DFT results

Task: estimate the DD-RSH-CAM result for GeS2 [I-42d, #122] (uniaxial strain ∥ [110]: +2.4%).
Answer: computed direct band gap 4.405 eV

Task: estimate the r2SCAN meta-GGA result for CaO ([110]–[001] shear strain: +4.5%) (remark: without LO-TO splitting).
Answer: highest-frequency Γ mode without LO–TO splitting 293 cm-1
Experimentally, unstrained CaO (Fm-3m) has a highest zone-centre phonon of 311 cm⁻¹.

Q: What does GW (G0W0 from HSE06) give for SrBi2SnO6 [R3, #146] (at 4 GPa)?
A: The computed direct band gap is 4.431 eV.

Task: estimate the r2SCAN+rVV10 result for CaFe2Al3 [P4/mmm, #123].
Answer: net spin moment 0.75 Bohr magnetons per atom